Calculated properties

compound, space group, system, measured, functional, remark, result
ScBiSe3, "P2_1/m, No. 11", -, -, r²SCAN, -, lattice constant a 6.759 Å; lattice constant b 4.000 Å; lattice constant c 10.71 Å; density 5.753 g/cm³; mean distance to the nearest neighbour 2.732 Å; β of the conventional cell 102.0 °
SnHgSe2, "R3m, No. 160", -, -, r²SCAN+D3(BJ), -, lattice constant a 4.173 Å; lattice constant c 23.97 Å; density 6.578 g/cm³; mean distance to the nearest neighbour 2.674 Å; mean spacing of the layers 7.990 Å
Li2O, Fm-3m, "Ag substituting for Li, 1 in 32", -, GGA-PBEsol, -, lattice constant a 4.643 Å; mean distance from the doped site to its 4 nearest neighbours 2.236 Å; change in volume per atom 3.797 %
GeCu2O4, "Fddd, No. 70", "vanadium at the Cu position, 1/8 substitution", -, r²SCAN, -, lattice constant a 7.992 Å; lattice constant b 7.981 Å; lattice constant c 9.264 Å; mean distance from the doped site to its 4 nearest neighbours 1.976 Å; change in volume per atom -2.679 %
YCo2Ga2, "I4/mmm, No. 139", "Ta at the Y position (Ta(Y)), 1/5 substitution", -, r²SCAN, -, lattice constant a 3.985 Å; lattice constant c 9.666 Å; mean distance from the doped site to its 16 nearest neighbours 3.086 Å; change in volume per atom -3.307 %
ordered Mg0.875Zn0.125O, "R-3m, No. 166", -, -, r²SCAN, -, lattice constant a 2.974 Å; lattice constant c 58.26 Å
LaMn12, I4/mmm, -, -, r²SCAN, doubtful, lattice constant a 8.613 Å; lattice constant c 4.966 Å
Rh2Ni, "Pmmn, No. 59", -, -, r²SCAN, -, lattice constant a 2.650 Å; lattice constant b 3.709 Å; lattice constant c 7.848 Å; density 11.39 g/cm³; mean distance to the nearest neighbour 2.523 Å; shortest distance between two atoms 2.479 Å
La2Ni2O5, "P4_2/m, No. 84", -, -, HSE, -, lattice constant a 6.614 Å; lattice constant c 5.375 Å; density 6.713 g/cm³; mean distance to the nearest neighbour 2.047 Å; mean distance from La to its 8 nearest neighbours 2.530 Å
Sr3Ti2O6, I4/mmm, "N substituting for O (next to 1 Ti), 8.33% N", -, r²SCAN, -, lattice constant a 3.915 Å; lattice constant c 20.12 Å; mean distance from the doped site to its nearest neighbour 1.801 Å; change in volume per atom 0.589 %
Ti5Zn2Al, "I4/mmm, No. 139", "Nb at the Ti position (Nb(Ti)) (next to 4 Al and 8 Ti), 1/20 substitution", -, r²SCAN, -, lattice constant a 4.006 Å; lattice constant c 15.87 Å; mean distance from the doped site to its 12 nearest neighbours 2.855 Å; change in volume per atom 0.185 %
CaMg2Au2, "P2/m, No. 10", -, -, r²SCAN, -, lattice constant a 4.193 Å; lattice constant b 6.323 Å; lattice constant c 4.204 Å
LaPd2Zn2, "Fmmm, No. 69", -, -, r²SCAN, -, lattice constant a 5.819 Å; lattice constant b 5.832 Å; lattice constant c 11.45 Å; density 8.246 g/cm³; mean distance to the nearest neighbour 2.687 Å; mean distance from Zn to its 8 nearest neighbours 2.735 Å
Zr3Fe2Cu, "P4/mmm, No. 123", -, -, r²SCAN, -, lattice constant a 3.152 Å; lattice constant c 9.806 Å; density 7.650 g/cm³; mean distance to the nearest neighbour 2.750 Å; mean distance from Zr to its 8 nearest neighbours 2.764 Å
BiSbTe3, "Pmn2_1, No. 31", "Pb at the Bi position (Pb(Bi)) (6-fold site), 1/8 substitution", -, r²SCAN+D3(BJ), -, lattice constant a 4.287 Å; lattice constant b 13.17 Å; lattice constant c 12.12 Å; mean distance from the doped site to its 6 nearest neighbours 3.227 Å; change in volume per atom -0.244 %
MnAu5In, P4/mmm, -, -, r²SCAN, -, lattice constant a 3.986 Å; lattice constant c 8.403 Å
monoclinic yttrium sesquioxide, -, -, "a = 13.892, b = 3.494, c = 8.614 Å (synchrotron powder XRD, on the paper's own axes), density = 5.43 g/cm³ (monoclinic)", HSE, -, lattice constant a 13.94 Å; lattice constant b 3.480 Å; lattice constant c 8.593 Å; density 5.487 g/cm³; mean distance to the nearest neighbour 2.228 Å; β of the conventional cell 100.3 °
Pt2In3, "C2/m, No. 12", -, -, r²SCAN, -, lattice constant a 7.909 Å; lattice constant b 4.572 Å; lattice constant c 5.563 Å; density 12.13 g/cm³; mean distance to the nearest neighbour 2.731 Å; mean distance from In to its 6 nearest neighbours 2.840 Å
ScIn2Hf4N7, "C2/m, No. 12", "Al at the In position (Al(In)), 1/4 substitution", -, r²SCAN, -, lattice constant a 13.97 Å; lattice constant b 3.194 Å; lattice constant c 7.865 Å; mean distance from the doped site to its 6 nearest neighbours 2.151 Å; change in volume per atom -2.471 %
TlCuPSe3, "P2_1/c, No. 14", "Mg at the Tl position (Mg(Tl)), 1/8 substitution", -, r²SCAN, -, lattice constant a 7.542 Å; lattice constant b 9.511 Å; lattice constant c 11.31 Å; change in volume per atom 0.938 %
zinc orthosilicate phase II, -, "Ni at the Zn position (Ni(Zn)), 1/8 substitution", -, r²SCAN, -, lattice constant a 6.980 Å; lattice constant c 6.503 Å; mean distance from the doped site to its 4 nearest neighbours 1.958 Å; change in volume per atom 0.019 %
chalcopyrite CuBSe2, -, "Au at the B position (Au(B)), 1/10 substitution", -, r²SCAN, -, lattice constant a 5.314 Å; lattice constant c 9.900 Å; mean distance from the doped site to its 4 nearest neighbours 2.488 Å; change in volume per atom 3.416 %
Sc4BiAsSe2, "P2/m, No. 10", "P at the Se position (P(Se)) (site 2 of 2), 1/8 substitution", -, r²SCAN, -, lattice constant a 6.841 Å; lattice constant b 3.940 Å; lattice constant c 6.909 Å; mean distance from the doped site to its 6 nearest neighbours 2.608 Å; change in volume per atom -0.552 %
SrZnF4, "C2/c, No. 15", "Lu at the Sr position (Lu(Sr)), 1/4 substitution", -, GGA-PBEsol, -, lattice constant a 7.935 Å; lattice constant b 11.40 Å; lattice constant c 5.514 Å; mean distance from the doped site to its 8 nearest neighbours 2.243 Å; change in volume per atom -3.367 %
La3Pt3Bi4, I-43d, "Hf substituting for La, 8.33% Hf", -, GGA-PBEsol, -, lattice constant a 10.06 Å; mean distance from the doped site to its 12 nearest neighbours 3.239 Å; change in volume per atom -1.165 %
SrPd3P, "C2/m, No. 12", -, -, r²SCAN, -, lattice constant a 8.371 Å; lattice constant b 8.371 Å; lattice constant c 5.299 Å
Fe3Co5, R-3m, "Ru substituting for Co (next to 8 Co), 1 in 20", -, r²SCAN, -, lattice constant a 4.015 Å; lattice constant c 19.66 Å; mean distance from the doped site to its 8 nearest neighbours 2.494 Å; change in volume per atom 1.319 %
CsHg2GaSe4, "I222, No. 23", -, -, HSE, -, lattice constant a 6.689 Å; lattice constant b 8.587 Å; lattice constant c 9.531 Å; density 5.579 g/cm³; mean distance to the nearest neighbour 2.609 Å; shortest distance between two atoms 2.433 Å
CdHg2ZnTe4, P-42m, -, -, r²SCAN, -, lattice constant a 6.457 Å; lattice constant c 6.438 Å
Pt9CuSn2, "P4/mmm, No. 123", "Ir at the Pt position (Ir(Pt)) (site 4 of 4), 1/18 substitution", -, r²SCAN, -, lattice constant a 3.972 Å; lattice constant c 11.89 Å; mean distance from the doped site to its 12 nearest neighbours 2.778 Å; change in volume per atom -0.285 %
Sr2Ag4SbAs3, "C222, No. 21", -, -, r²SCAN, -, lattice constant a 6.306 Å; lattice constant b 6.350 Å; lattice constant c 11.59 Å
A15 V3As, "Pm-3n, No. 223", "W at the vanadium position (W(V)), 1/24 substitution", -, r²SCAN, -, lattice constant a 4.714 Å; mean distance from the doped site to its 14 nearest neighbours 2.756 Å; change in volume per atom 0.688 %